Computed values

When NaBiZr2O6 (R3) (-1% biaxial strain in the (10-10) plane) is calculated with DFT-PBEsol, the calculated smallest direct gap is 3.160 eV.

When tetragonal As2Ga3Sb (I-4m2) is calculated with DFT-PBE, the bulk modulus K is 54 GPa.

When orthorhombic Na2O2Pt (Immm) (under uniaxial strain of +1% in the [001] direction) is calculated with DFT-r2SCAN, the calculated bandgap energy is 1.96 eV.

When cubic AsGaNi (F-43m) is calculated with DFT-r2SCAN, the average DOS within approximately ±0.2 eV of the Fermi level is 0.308 states/eV per atom and the average Fermi velocity is 6.957 10⁵ m/s.

We ran DFT (LDA) on monoclinic H4KN2Na (Pm) and found that its atomic volume is 10.7 Å³/atom.

When hexagonal GaI3O9 (P63) is calculated with DFT-PBEsol, the lowest optical phonon frequency at Γ (imaginary shown as negative) is 66.38 cm⁻¹, the mean electronic dielectric constant ε_∞ is 4.556, the directionally averaged long-wavelength refractive index is 2.135 and the birefringence Δn (n_e − n_o) is -0.091.

When orthorhombic HfO8Ta2Ti (C222) is calculated with MACE-MPA-0 (machine-learned potential), the atomic volume is 13.1 Å³/atom.

We ran PBE+SOC on NiAs (F-43m) and found that its average DOS within approximately ±0.2 eV of the Fermi level is 0.832 states/eV per atom.

We ran DFT-PBE on Co2Pt2SiGe (Pm) and found that its formation energy from the elements is -0.35 eV/atom.

We ran DFT-PBEsol on chalcopyrite As2CdSi (I-42d) (remark: without LO-TO splitting) and found that its highest-frequency Γ mode without LO–TO splitting is 381 cm⁻¹.

We ran DFT-PBE on Lu2CrAl8 (P4/mmm) and found that its net magnetization is 0.00 μB/atom.

When orthorhombic GaLiSTe (Aem2) is calculated with PET-OMat-S (machine-learned potential), the bulk modulus K is 29 GPa.

We ran DFT-r2SCAN on tetragonal CSi7 (P-4m2) and found that its atomic volume is 17.4 Å³/atom.

When monoclinic NiPt5Sn5 (P21/m) is calculated with DFT-PBE, the formation energy from the elements is -0.40 eV/atom.

When orthorhombic IrNiW2 (Pmmm) is calculated with DFT-PBE, the lowest optical phonon frequency at Γ (imaginary shown as negative) is 91.48 cm⁻¹.

When monoclinic B2FeMn (P21/m) ((001)-plane biaxial strain: +1%) is calculated with DFT-PBE, the net magnetization is 0.76 μB/atom. As measured, unstrained B2FeMn (alloy, Pnma) has a saturation moment per atom of 0.6816 μB (magnetometry).

When tetragonal Fe2Ni9Pt (P4/mmm) ((001)-plane biaxial strain: +3%) is calculated with DFT-PBEsol, the a-axis length is 3.638 Å, the c-axis length is 10.15 Å, the density ρ is 10.32 g cm⁻³, the mean nearest-neighbour distance is 2.460 Å, the shortest Ni–X distance (X in the first shell) is 2.436 Å and the longest Ni bond length in the first coordination shell is 2.572 Å.

We ran DFT-PBEsol on GaP and found that its mean electronic dielectric constant ε_∞ is 10.62, its directionally averaged long-wavelength refractive index is 3.259 and its birefringence Δn (n_e − n_o) is 0.000. Experimentally, it has an electronic permittivity of 9.1 (300 K) and a refractive index of 3.36 (at 640 nm).

We ran MACE-MPA-0 (machine-learned potential) on hexagonal CO3Rb2 (P63/mcm) and found that its atomic volume is 17.9 Å³/atom. As measured, CO3Rb2 (P21/c) has a volume of 17.98 Å³/atom (diffraction).

We ran DFT-PBEsol on a nanosheet of H2MnO2 (+2% in-plane biaxial strain) and found that its EA is 1.64 eV.

When tetragonal Al2AsSb (P-4m2) (in the Ga2AsSb lattice) is calculated with PBE+D3(BJ), the isotropic shear modulus μ (Hill approximation) is 33.99 GPa, the polycrystalline Young's modulus (Hill) is 85.85 GPa, the elastic modulus C11 is 112.7 GPa, the elastic modulus C12 is 23.67 GPa and the elastic modulus C13 is 44.85 GPa.

We ran DFT-PBEsol on monoclinic HfO8Ti2Zr (Pm) (+3% shear, axes [001] and [010]) and found that its mean nearest-neighbour distance is 1.883 Å, its shortest Ti–X distance (X in the first shell) is 1.788 Å and its longest Ti bond length in the first coordination shell is 2.001 Å.

When orthorhombic GeO2Sn (Cmc21) (external pressure of 3 GPa) is calculated with DFT-PBEsol, the calculated bandgap energy is 1.16 eV.

We ran DFT-r2SCAN on trigonal CdHgS4Sn2 (P3m1) and found that its average DOS within approximately ±0.2 eV of the Fermi level is 0.185 states/eV per atom.